DFT results

Crystal & Symmetry & Case & Functional & Remark & Formation energy [eV per atom] & measured \\
\hline
Cd2TiSnO6 & R3 & - & PBE & doubtful: it includes the strain energy of another functional's geometry & -1.8 & - \\
SnGeSi14 & P-42m & - & PET-OMat-S (machine-learned potential) & - & 0.0 & - \\
ordered Li0.5K0.5TaO3 & R3 & - & PBE & - & -2.7 & - \\
Ag4FeF7 & F-43m & - & PBE+U & - & -1.7 & - \\
YRu2Ge2 & I4/mmm & - & PET-OMat-S (machine-learned potential) & - & -0.6 & - \\
La5YO9 & P3m1 & - & MACE-MPA-0 (machine-learned potential) & - & -3.6 & - \\
Cu2SnMoTe6 & R3 & - & PBE & - & 0.0 & - \\
Si9C & Cm & - & PBEsol & - & 0.1 & - \\
ZrWN2 & P-3m1 & - & PBE & doubtful: it includes the strain energy of another functional's geometry & -0.9 & - \\
Na2HgSn & F-43m & - & AM05 & - & -0.2 & - \\
NaLaSi4 & Pmmm & - & PBE & doubtful: it includes the strain energy of another functional's geometry & -0.2 & - \\
ordered Hf0.75Ti0.25S2 & P2/m & - & SevenNet-l3i5+D3(BJ) (machine-learned potential) & - & -1.6 & - \\
ordered SnS1.5Se0.5 & Imm2 & - & r2SCAN & doubtful: it includes the strain energy of another functional's geometry & -0.5 & - \\
CuCl2 & P2_1/c & - & LDA & doubtful: it relaxed to a cell whose proportions differ from the given one's by over 8% & -0.7 & CuCl2 (C2/m): formation enthalpy = -220.1 kJ/mol (298 K) \\
Fe2CoNi & P2/m & - & AM05 & doubtful: it includes the strain energy of another functional's geometry & 0.1 & - \\
NiSi & P6_3/mmc & - & PET-OMat-S (machine-learned potential) & - & 0.0 & NiSi (Pnma): formation enthalpy = -86.3 kJ/mol \\
MoSSe & - & two-dimensional crystal & PBE & - & -0.8 & - \\
K6TaNbSe8 & R3 & - & revPBE & doubtful: it includes the strain energy of another functional's geometry & -1.1 & - \\
PtSSe & C2 & - & LDA & doubtful: it includes the strain energy of another functional's geometry & -0.5 & - \\
BeCd2HgTe4 & Pmm2 & - & MACE-MPA-0+D3(BJ) (machine-learned potential) & - & -0.2 & - \\
ordered LiCl0.2Br0.8 & I4/mmm & - & PBEsol+D3 & - & -1.9 & - \\
Ru2CoAg & Pmmm & - & LAK & doubtful: it includes the strain energy of another functional's geometry & 0.4 & - \\
Pb2SnTiO6 & P4/mmm & - & PBE & doubtful: it includes the strain energy of another functional's geometry & -1.8 & - \\
MnVO4 & Cmmm & - & PBE & - & -2.0 & - \\